[PBEsol] Ti₂NbCo₄Al₅ (space group Pm), -1.5% biaxial strain in the (100) plane: longest distance from Nb to its first shell of neighbours = 2.735 Å, strain normal to the (100) plane = 1.425 %
[PBEsol] InAgO (space group Cmme) (remark: doubtful: it includes the strain energy of another functional's geometry): formation energy = -0.28 eV per atom
[PBEsol] ordered Zr₀.₅Ti₀.₅Si (space group Pmn2₁), -4.5% uniaxial strain along [010] (remark: doubtful: the average over energy may be far from the value at the Fermi level itself, and can even change the other way): density of states within about 0.2 eV of the Fermi level = 0.291 states/eV per atom
[MACE-MPA-0 (machine-learned potential)] orthorhombic ZnSiN₂ (space group Pna2₁), +1.5% uniaxial strain along [100]: volume = 10.7 Å³ per atom
[rev-vdW-DF2] ordered Cd₀.₅Hg₀.₅S (space group P-6m2): formation energy = -0.22 eV per atom
[SevenNet-l3i5 (machine-learned potential)] L12 VPd₃ (remark: not the ground state): formation energy = -0.23 eV per atom
[PBE] GeBiSbSe₄ (space group I-4m2) (remark: without LO-TO splitting): highest zone-center phonon = 132 cm⁻¹
[PET-MAD-S 1.6 (machine-learned potential)] NbSSe (space group P6₃mc) (remark: doubtful: it includes the strain energy of another functional's geometry): formation energy = -1.09 eV per atom
[PET-OMat-S (machine-learned potential)] IrCoSi₄ (space group R-3m): bulk modulus = 167 GPa
[PBE] Ga₅AlP₆ (space group P3m1) (remark: without LO-TO splitting): highest zone-center phonon = 441 cm⁻¹
[PBEsol] PtZn (space group R-3m): density of states within about 0.2 eV of the Fermi level = 0.512 states/eV per atom, mean Fermi velocity = 6.874 10⁵ m/s
[PBEsol] rock-salt AgCl: volume = 20.2 Å³ per atom; vs measured: volume = 21.33 Å³/atom (diffraction)
[PBEsol] ordered Sn₀.₇₅Ge₀.₂₅O₂ (space group C2/m), +4.5% biaxial strain in the (010) plane: longest distance from Sn to its first shell of neighbours = 2.189 Å, strain normal to the (010) plane = -2.553 %
[PBEsol] ordered W₀.₅Mo₀.₅N (space group Pmm2): density of states within about 0.2 eV of the Fermi level = 0.513 states/eV per atom, shear modulus (Hill average) = 164.0 GPa, Young's modulus (Hill average) = 431.2 GPa
[WC] TaC (space group F-43m): density of states within about 0.2 eV of the Fermi level = 0.362 states/eV per atom, mean Fermi velocity = 6.906 10⁵ m/s
[WC] wurtzite GaN (space group P63mc), -1.5% biaxial strain in the (0001) plane: computed smallest direct gap = 1.929 eV; vs measured: unstrained GaN (2H, P63mc): band gap = 3.4 eV